Pd3Cu3Ga2 (Pmmm) | PET-OMat-S (machine-learned potential) (remark: without LO-TO splitting) | highest Γ-point phonon frequency 219 1/cm
Cu2In2Te3S (C2), +2.4% strain along the [001] axis, no transverse cell relaxation | DFT (r2SCAN) | E_strain 3.345 meV/atom | longitudinal stress in uniaxial tension (+) or compression (−) 1.708 GPa
CsRb2CdF5 (Immm), biaxially strained by -1.5% in the (100) plane | HSE06+BSE | binding energy of the lowest zero-momentum exciton 1.289 eV | index of refraction at 589 nm (excitons included) 1.554
Nb3B4 (Immm), [100] axis strained uniaxially by +1.2% | DFT (r2SCAN) | unit cell dimension a 3.182 Å | cell parameter along the b axis 3.290 Å | unit-cell edge length c 14.07 Å | density ρ 7.259 g/cm³ | mean nearest-neighbour distance 2.074 Å | shortest B–X distance (X in the first shell) 1.804 Å [experimental value: Nb3B4 (Immm): a = 3.137, b = 3.305, c = 14.82 Å (diffraction, on the paper's own axes); unstrained Nb3B4 (orthorhombic, Immm): density 7.28 g/cm³ (theoretical density from lattice)]
PbTi2NbO6 (Fm-3m), at 8 GPa | SCAN (remark: doubtful: a missing or small moment may come from starting with too little spin, or none) | net magnetization 0.00 μB per atom
CuNbO3 (C2/m) | DFT (PBEsol) | calculated E_g 1.10 eV [experimental value: band gap 2.0 eV (monoclinic)]
Ca2WInO6 (Fm-3m) | LAK (remark: doubtful: the average over energy may be far from the value at the Fermi level itself, and can even change the other way) | density of states within about 0.2 eV of the Fermi energy 0.732 states/eV per atom
CsKCa2Sb2 (P4mm) | LDA+SOC | calculated E_g 1.29 eV